## delta-GaSe [P63mc]
HSE06@PBE results
calculated smallest valence-to-conduction band gap at the same k-point: 1.554 eV
experimental value: GaSe (P63mc): band gap = 3.0 eV (film, 2 layers, 77 K, scanning tunnelling spectroscopy)

## ZrTa7C8 [I4/mmm]
DFT (PBEsol) results
remark: doubtful
electronic DOS in a window of about ±0.4 eV centered on the Fermi energy: 0.293 states/eV per atom

## Na2FI [R-3m, No. 166]
DFT (PBEsol) results
remark: doubtful
lowest ω_opt(Γ) (< 0 if imaginary): 16.27 cm^-1

## Sr2AlNbO6 (strontium aluminum niobate) [P4/mmm, No. 123]
DFT (PBEsol) results
formation enthalpy: -3.09 eV atom⁻¹

## ScTaO4 (scandium tantalate) [P-4m2, No. 115]
MACE-MPA-0 (machine-learned potential) results
lowest ω_opt(Γ) (< 0 if imaginary): -121.3 cm^-1

## In6TeS2Se3, sheet, +2.4% biaxial strain in its plane
DFT (LDA) results
calculated electronic band gap: 0.92 eV

## Nb3CN2 [Amm2, No. 38]
PET-OMat-S (machine-learned potential) results
bulk modulus B: 272 GPa

## NbTiSiGe [Pmmm, No. 47], at 2.5 gigapascals
PET-MAD-S 1.6 (machine-learned potential) results
cell volume per atom: 15.5 Å³ per atom

## MgTeO4 [Cmcm, No. 63]
DFT (PBEsol) results
remark: doubtful
mean distance d_avg of the 4 nearest atoms from the Te site: 1.838 Å

## scandium gallium nitride Sc4GaN5 [R-3m, No. 166]
DFT (PBE) results
me*: 0.31 m0

## BaSrTi2O6 (BST50) [P4/mmm, No. 123], [110]–[001] shear strain: +3%
DFT (PBEsol) results
total energy per atom referenced to zero strain: 3.669 meV atom⁻¹
stress in shear: 3.319 GPa

## gallium indium arsenide GaIn2As3 [P3m1, No. 156]
DFT (PBE) results
calculated electronic band gap: 0.00 eV

## indium gallium oxide InGaO3 [R3c, No. 161], uniaxial strain ∥ [11-20]: +0.8%
DFT (PBEsol) results
calculated electronic band gap: 1.67 eV
experimental value: unstrained InGaO3 (β-Ga2O3 type, C2/m): band gap = 3.3 eV (approximate)

## TiCl2 (titanium dichloride) [Fm-3m, No. 225]
DFT (PBEsol) results
volumetric mass density: 3.441 g cm⁻³
average nearest-neighbor distance: 2.650 Å
lattice parameter a: 6.120 Å
mean distance d_avg of the 10 nearest atoms from the Cl site: 2.896 Å
experimental value: TiCl2 (C6, P-3m1): density = 3.13 g/cm³

## InAlAsSb [R3m], -3.6% biaxial strain in the (0001) plane
DFT (PBE) results
remark: doubtful: the gap is so narrow that the bands may be crossed or inverted
calculated smallest valence-to-conduction band gap at the same k-point: 0.036 eV

## Heusler TiCo2Sn [Fm-3m, No. 225], at 3 gigapascals
MACE-MPA-0 (machine-learned potential) results
cell volume per atom: 13.6 Å³ per atom
experimental value: TiCo2Sn (Fm-3m) at ambient pressure: volume = 13.91 Å³/atom (diffraction)

## Cd2Mg3Se3Te2 [R3m, No. 160]
TPSS results
remark: doubtful: it includes the strain energy of another functional's geometry
formation enthalpy: -0.89 eV atom⁻¹

## barium tin sulfide Ba2SnS4 [Ama2, No. 40]
DFT (PBE) results
me*: 0.50 m0

## FeCoPd [Imm2]
DFT (PBE) results
magnetic moment: 1.59 μB/atom

## Ge5C [P-62m, No. 189]
DFT (PBE) results
cell volume per atom: 19.3 Å³ per atom

## Cd2Zn2Se2TeS [P3, No. 143]
PET-MAD-S 1.6+D3(BJ) (machine-learned potential) results
G_VRH: 19.12 GPa
Young's modulus E in the Hill approximation: 51.37 GPa
maximum zone-centre phonon frequency ω_max of the modelled cell: 289.1 cm^-1
energy per atom referenced to the P3m1 atomic arrangement: -19.10 meV atom⁻¹

## Mg2TiSiO6 [R3, No. 146], uniaxial strain ∥ [0001]: -3.6%
DFT (PBEsol) results
average transverse strain: 0.660 %

## palladium nickel silicide PdNi3Si4 [Amm2, No. 38]
DFT (PBEsol) results
electronic DOS in a window of about ±0.2 eV centered on the Fermi energy: 0.276 states/eV per atom

## Y2CrNiO6 [P21/c]
PBE+U results
largest on-site spin moment: 2.600 μB